Calculated properties

Within HSE06, a two-dimensional crystal of Cd2Cl3I5Mg2 (biaxial in-plane strain ε = +2%) is found to have a calculated band gap Eg of 3.33 eV.
Within PBE, CGa6Hf2 (Fm-3m, No. 225) is found to have a calculated band gap Eg of 0.00 eV.
MoRe3S5Se3 (Pm, No. 6) was studied in LDA, where its calculated band gap Eg equals 0.00 eV.
BrCd2ClMg2P2 (C2, No. 5) (uniaxial ε_[010] = +1.5%, ε⊥ = 0) was studied in HSE06@PBE, where its calculated band gap Eg equals 2.45 eV.
Within PBEsol, MgO2Zn (Pmn2_1, No. 31) is found to have a calculated band gap Eg of 1.71 eV. When Mg0.5Zn0.5O (alloy) is measured, the band gap is 4.5 eV (film, metastable solid solution).
Pt2S3Se3Sn (P3m1, No. 156) (uniaxially strained by -0.75% along [11-20]) was studied in PBE0@PBE, where its calculated band gap Eg equals 1.60 eV.
BrGaS (Pmmn, No. 59) (uniaxially strained by -2.4% along [010]) was studied in GW (G₀W₀@PBE), where its calculated band gap Eg equals 2.30 eV.
Within PBE0@PBE, M'-yttrium tantalate is found to have a calculated band gap Eg of 6.65 eV. Measurements on it find an optical gap of 5.1 eV (at an unstated temperature, from absorption and luminescence, on a powder).
Ga3B3N4P2 (P3m1) (at 6 GPa) was studied in rev-vdW-DF2, where its calculated band gap Eg equals 0.00 eV.
GeSi (P2_1/m, No. 11) was studied in r2SCAN, where its calculated band gap Eg equals 0.71 eV. Experimentally, Si0.5Ge0.5 (alloy, amorphous) has an optical gap of 1.43 eV (film, hydrogenated a-Si,Ge:H, about 50 at.% Ge, magnetron sputtered, Tauc plot).
Within PBE+D3(BJ), Hf3Se4Te2 (P-3m1, No. 164) is found to have a calculated band gap Eg of 0.00 eV.
Within PBEsol, Ba2Fe4S3Se3 (Amm2) (+4.5% shear strain between [010] and [001]) (remark: doubtful) is found to have a calculated band gap Eg of 0.00 eV.
MoS4W (P-6m2, No. 187) (under biaxial strain of +2% in the (0001) plane) was studied in GW (G₀W₀@PBE), where its calculated band gap Eg equals 1.07 eV. Experimentally, unstrained MoS4W (alloy, P63/mmc) has a band gap of 1.4 eV (photoluminescence at ambient conditions).
A two-dimensional crystal of PdPtS2Se2 (+1% uniaxial strain along the shortest lattice vector) was studied in HSE06@PBE, where its calculated band gap Eg equals 2.10 eV.
Within B3LYP, Y2CdSe4 (P3m1) (at 0.5 GPa) is found to have a calculated band gap Eg of 1.45 eV.
Within r2SCAN, La2O6RuSc (I4/m, No. 87) (in the La2RuAlO6 lattice) is found to have a calculated band gap Eg of 0.00 eV.